* Cd₂ZnS₃ (P3m1, #156), Sb atom occupying a S lattice site (SbS) (next to 4 Cd), 1/12 substitution: DFT-r2SCAN (remark: doubtful: the moment doesn't fit the electron count, so bands are partly filled on this k-mesh) net μ_spin per cell 0.776 μB, maximum local spin moment 0.216 μB
* ordered Mg₀.₅Zn₀.₅O (P6̄m2, #187), (112̄0) surface plane, thickness t = 7.0 Å: PET-OMat-S (machine-learned potential) γ_surf 1.05 J/m^2
* Ni₂TlS₂ (I4/mmm, #139), (1 0 1) surface plane, thickness t = 3.6 Å: DFT (LDA) vacuum work function 4.71 eV
* ordered TiGa₀.₅Al₀.₅ (Pmmm, #47): PET-MAD-S 1.6 (machine-learned potential) bulk modulus 111 GPa
* CdZn₄S₄Te (R3m, #160): DFT-PBE bulk modulus 58 GPa
* GaAlB₂N₄ (P3m1, #156), (112̄0) surface plane, thickness t = 7.2 Å: AM05 (remark: doubtful: it includes the strain energy of another functional's geometry) γ_surf 1.04 J/m^2
* InTiF₄ (P4̄3m, #215), (1 1 0) surface plane, thickness t = 7.2 Å: DFT-PBEsol conduction band minimum below the vacuum level 2.94 eV
* Ta₂O₅ (tantalum pentoxide) (Pmmn, #59), (0 1 0) surface plane, thickness t = 13.0 Å: DFT-PBEsol γ_surf 0.74 J/m^2
* BaZnF₄ (barium zinc fluoride) (Cmc2₁, #36), (0 1 0) surface plane, thickness t = 7.3 Å: DFT-r2SCAN conduction band minimum below the vacuum level 2.23 eV
* zinc-blende cadmium sulfide, (1 1 0) surface plane, thickness t = 4.1 Å: WC conduction band minimum below the vacuum level 3.58 eV [measured: CdS (P63mc): electron affinity = 4.8 eV (single crystal, photoemission)]
* ordered Cd₀.₅Zn₀.₅Cl₂ (P2/m, #10), 2D sheet, 1L: DFT-PBE (remark: doubtful: it includes the strain energy of another functional's geometry) E_form -1.09 eV/atom
* Ga₆N₅P (P3m1, #156), O atom occupying a N lattice site (ON) (site 2 of 5), 1/15 substitution: DFT-r2SCAN DOS near EF (about ±0.4 eV) 0.079 states/eV per atom
* Lu₂Si₄TaNbO₁₆ (P4̄m2, #115), neutral vacancy on the O sublattice (VO) (site 1 of 4), periodic cell with 24 atoms: DFT-PBE average nearest-neighbor outward relaxation at the defect site -0.222 Å, maximum host-atom displacement 0.227 Å
* rhombohedral graphite (C) (R-3m), sheet, 2 layers: vdW-DF-C09 (remark: doubtful) vacuum work function 4.54 eV [measured: C (P63/mmc): work function = 4.8 eV (film, 7 layers, Kelvin probe force microscopy in ultra-high vacuum)]
* C54 titanium disilicide (Fddd, #70), (0 1 0) surface plane, thickness t = 4.1 Å: DFT-PBE vacuum work function 4.56 eV [measured: TiSi2 (Fddd): work function = 4 eV (approximate mid-value of reported values)]
* ordered Sn₀.₂₅Si₀.₂₅Ge₀.₅ (R3m, #160), (112̄0) surface plane, H-terminated 6.2 Å slab: PET-MAD-S 1.6 (machine-learned potential) E_surf with the bulk solid and H₂ molecules as reference states 0.344 J/m^2
* ordered Hg₀.₅Zn₀.₅S (P3m1, #156), (112̄0) surface plane, thickness t = 3.9 Å: PET-OMat-S (machine-learned potential) γ_surf 0.15 J/m^2
* ordered W₀.₅Mo₀.₅O₃ (P4mm, #99), N atom occupying an O lattice site (NO) (next to 1 Mo), 1/24 substitution: DFT-PBE (remark: doubtful: it includes the strain energy of another functional's geometry) substitutional energy 4.35 eV
* BiSbTe₃, neutral vacancy on the Bi sublattice (VBi) in a sheet, periodic cell with 20 atoms: DFT (LDA) (remark: doubtful: the moment doesn't fit the electron count, so bands are partly filled on this k-mesh) theoretical largest energy gap near the Fermi level 0.604 eV, theoretical E_gap (HOMO-LUMO) 0.000 eV
* face-centered cubic gold, (1 1 1) surface plane, thickness t = 11.8 Å: WC (remark: doubtful: it includes the strain energy of another functional's geometry) γ_surf 0.99 J/m^2 [measured: Au (fcc, Fm-3m): mean surface energy = 1.4 J/m²]
* MgLa₂TiO₆ (P2₁/c, #14), (0 1 0) surface plane, thickness t = 8.5 Å: DFT (LDA) E_vac − E_VBM 6.07 eV
* BaTiO3 (Amm2), neutral O vacancy (next to 1 Ti), 30-atom cell: DFT-PBE maximum host-atom displacement 0.334 Å
* B₂NAs (C2/m, #12), (0 1 0) surface plane, thickness t = 6.6 Å: DFT (LDA) (remark: doubtful: it includes the strain energy of another functional's geometry) γ_surf 0.74 J/m^2
* rock-salt barium sulfide, (1 1 0) surface plane, thickness t = 11.4 Å: BLYP+D3(BJ) conduction band minimum below the vacuum level 1.28 eV [measured: BaS (cubic, Fm-3m): electron affinity = 0.84 eV (800 K)]